PET-MAD-S 1.6 (machine-learned potential) gives a neutral Hf-on-Ta antisite in HfTa2Nb3N6 (P-6m2) (48-atom cell, from the pure elements) an E_f of -1.26 eV.
r2SCAN meta-GGA predicts that the (11-20) surface of Ge2Si7C (R3m) (3.7 Å film) has an E_surf of 0.89 J m-2.
DFT (PBEsol) predicts that a neutral missing nitrogen atom (Va_N) (next to 1 Cr, 3 Ti and 2 V) in Ti4VCrN6 (C2/m) (24-atom host supercell) has a DOS near E_F (about ±0.4 eV) of 0.509 states/eV per atom, a spin polarization around the Fermi energy of 2.67 %, a net spin magnetic moment per cell of 2.552 μB and a max. atomic spin moment m_s of 1.803 μB.
DFT (PBEsol) gives a neutral missing bismuth atom (v_Bi) in Mg2BiO4 (I41/amd) (28-atom supercell, elemental reference states) an E_f of 7.27 eV.
r2SCAN meta-GGA predicts that tungsten incorporated on the tin sublattice (W_Sn) in D019 Fe3Sn (P63/mmc) (1-in-6 replacement) (remark: doubtful: the cells may differ in a second way, such as a distortion that only some of them made, so their differences needn't come from the stated change) has an a of 5.442 Å, a cell length c of 4.341 Å, a ⟨d_NN⟩ (dopant site, 12-fold coordination) of 2.676 Å and a relative change in volume per atom of -1.744 %.
DSH gives a neutral missing gallium atom (v_Ga) (site 1 of 2) in Mg3Ga2GeO8 (Cm) (28-atom host supercell) a calculated energy of the lowest unoccupied state relative to the highest occupied state of 2.471 eV, a net spin magnetic moment per cell of 3 μB and a max. atomic spin moment m_s of 0.853 μB.
r2SCAN meta-GGA predicts that BaNiIrAs2 (F222) has a crystal density of 8.504 g/cc, a mean nearest-neighbour distance of 2.598 Å and an average distance from Ni to its 4 nearest neighbors of 2.411 Å.
r2SCAN+rVV10 gives a neutral missing palladium atom (v_Pd) (next to 2 Fe and 10 Pd) in FePd7 (Fm-3m) (supercell of 32 atoms, under iron-rich conditions) an E_f of 1.46 eV.
r2SCAN meta-GGA gives gallium incorporated on the silicon sublattice (Ga_Si) in BaZnSi (P63/mmc) (12.5% Ga doping) an a of 4.356 Å, a cell length c of 9.906 Å, a ⟨d_NN⟩ (dopant site, 3-fold coordination) of 2.554 Å and a relative change in volume per atom of 0.861 %.
SevenNet-l3i5 (machine-learned potential) gives CsVCl6 (F-43m) (remark: without LO-TO splitting) a top zone-centre optical mode of 342 1/cm.
r2SCAN meta-GGA predicts that In2Al3PSb4 (Imm2) has an a of 4.365 Å, a lattice parameter b of 4.365 Å and a cell length c of 30.99 Å.
DFT (PBEsol) gives a neutral missing germanium atom (v_Ge) (site 1 of 2) in HfTiGe2O8 (Cm) (36-atom host supercell) a calculated energy of the lowest unoccupied state relative to the highest occupied state of 0.302 eV.
HISS gives a (10-10) slab of Mg3Ir2RhIn3 (P-62m) (thickness t = 13.2 Å) (remark: doubtful: the k-mesh, or the interpolation on it, may be too coarse) a work function φ of 4.13 eV.
MS1 gives a (001) slab of LaIrGe (slab thickness of about 10 Å, indexed in the ordered cell, La atoms nearest the surface replaced with Sc) a calculated bandgap energy of 0.00 eV.
r2SCAN meta-GGA gives zinc incorporated on the gold sublattice (Zn_Au) in Pd3AuBi6Sb2 (R-3) (1-in-4 replacement) a substitutional energy of 0.54 eV.
DFT (PBEsol) predicts that MgLa3Zn4 (R-3m) has a C33 of 78.88 GPa, a C44 of 20.28 GPa, a Poisson's ratio (Voigt–Reuss–Hill average) of 0.306, an isotropic aggregate V_P of 3.642 km/s, a transverse sound velocity v_t of the polycrystalline aggregate of 1.926 km/s and a Debye temperature from elastic wave velocities of 223.6 K.
PET-MAD-S 1.6 (machine-learned potential) predicts that a neutral missing molybdenum atom (v_Mo) (next to 2 Mo, 5 Se and 1 Te) in ordered MoSe1.5Te0.5 (Pm) (24-atom supercell, elemental reference states) (remark: doubtful: it includes the strain energy of another functional's geometry) has an E_f of 3.18 eV.
HSE06 hybrid DFT predicts that Ga6Al2NP7 (R3m) has a calculated maximum bandgap in the neighbourhood of the Fermi energy of 0.485 eV and a calculated energy of the lowest unoccupied state relative to the highest occupied state of 0.485 eV.
DFT (PBEsol) gives Sc6Ru4CuAu (I4/mmm) a formation energy of -0.59 eV/atom.
r2SCAN meta-GGA gives a neutral missing germanium atom (v_Ge) (site 2 of 5) in ordered Sn0.3125Ge0.3125Si0.375 (P1) (32-atom host supercell) an average displacement of first-nearest-neighbor atoms away from the defect site of -0.457 Å and a largest atomic shift in the host crystal of 1.860 Å.
DFT (PBEsol) predicts that the (100) surface of Sn5Se5S (C2/m) (12.2 Å film) has a work function φ of 5.13 eV.
HSE06+D3(BJ) gives a 2D sheet of ScTe3 (Cmcm) (2L) a work function φ of 4.77 eV.
PBEsol+SOC gives MnFe4 (I4/mmm) a DOS near E_F (about ±0.2 eV) of 1.033 states/eV per atom, a max. atomic spin moment m_s of 2.207 μB and a maximum absolute site-resolved orbital moment m_orb of 0.047 μB.
DFT (PBEsol) predicts that arsenic incorporated on the germanium sublattice (As_Ge) (site 3 of 3) in Sn3Ge3Si8 (R3m) (1-in-9 replacement) (remark: doubtful: it relaxed to a cell whose proportions differ from the given one's by over 8%) has a substitutional energy of 0.48 eV.
LDA (VWN) gives PrCuSb2 (P4/nmm) a magnetic moment of 0.49 μB/atom. When it is measured, the saturation moment per atom is 0.35 μB (layered tetragonal, single crystal, in a saturating field, along c, 3 K, SQUID magnetisation).
vdW-DF predicts that Hf6Sb2As (P-62m) has a DOS near E_F (about ±0.2 eV) of 0.818 states/eV per atom.
r2SCAN meta-GGA gives a (010) slab of ScWN3 (P21/m) (thickness t = 6.9 Å) an IP of 4.54 eV.
GAM gives YZn2Ga2 (P4/nmm) a DOS near E_F (about ±0.4 eV) of 0.242 states/eV per atom.
HSE06 hybrid DFT gives ordered Hf1.5Zr0.5O (Imma) a DOS near E_F (about ±0.4 eV) of 0.349 states/eV per atom.
DFT (PBEsol) gives the (110) surface of Nb2Te (C2/m) (10.2 Å film) a work function φ of 3.76 eV.
DFT (PBEsol) gives WMo2Al8 (C2/m) (remark: without LO-TO splitting) a top zone-centre optical mode of 415 1/cm.
HISS gives a neutral missing oxygen atom (v_O) (site 1 of 2) in Ca3RuO6 (R-3) (40-atom host supercell) a calculated maximum bandgap in the neighbourhood of the Fermi energy of 1.399 eV, a calculated energy of the lowest unoccupied state relative to the highest occupied state of 1.034 eV, a net spin magnetic moment per cell of 10 μB and a max. atomic spin moment m_s of 1.960 μB.